Calculated properties

| compound | space group | system | functional | remark | result | measured |
|---|---|---|---|---|---|---|
| Cd2GeInSr | I4mm | - | HSE06 hybrid DFT | doubtful: it includes the strain energy of another functional's geometry | heat of formation -0.34 eV atom⁻¹ | - |
| AsSeU | P4/nmm | - | PET-OMat-S (machine-learned potential) | - | atomic volume 22.0 A^3/atom | volume = 22.11 Å³/atom (diffraction) |
| As4GeHg2Si | I-42m | lattice parameters set to Hg2SnSiAs4 values | r2SCAN meta-GGA | - | density of states within about 0.2 eV of the Fermi energy 0.207 states/eV per atom | - |
| SrZrWO6 | P312 | - | HSE06 hybrid DFT | - | calculated band gap 5.08 eV | - |